Calculated properties

When a (11-20) slab of CaGa2GeTe [#186] (8.5 Å thin film) is calculated with DFT (PBE), the computed minimum direct band gap is 0.292 eV.
Experiment gives LaCuOS (P4/nmm) a band gap of 3.1 eV (298 K). We ran hybrid DFT (HSE06) on LaCuOS [P4/nmm] and found that its computed minimum direct band gap is 2.910 eV.
When bulk InGaS3 (P61) is measured, the band gap is 2.73 eV (imaging spectroscopic ellipsometry). When the (11-20) surface of InGaS3 [R3c] (12.7 Å film) is calculated with DFT (PBEsol), the computed minimum direct band gap is 1.421 eV.
When MoAsF [R3m] is calculated with DFT-LDA, the computed minimum direct band gap is 1.269 eV.
We ran hybrid DFT (HSE06) on a freestanding sheet of rucklidgeite (PbBi2Te4) [#166] (1 layer thick) and found that its computed minimum direct band gap is 1.624 eV.
When the (010) surface of SnSiO4 [P21/c] (4.6 Å film) is calculated with HSE06@PBE, the computed minimum direct band gap is 3.749 eV.
Experiment gives bulk SiO2 (P42/mnm) an optical gap of 8.75 eV (single crystal, 290 K, optical absorption threshold). We ran HSE06@PBE on a (010) slab of silicon(IV) oxide [#9] (8.8 Å thin film) and found that its computed minimum direct band gap is 3.505 eV.
We ran PBE0@PBE on a sheet of Bi5SbTe9 [Cm] (1 layer) and found that its computed minimum direct band gap is 2.210 eV.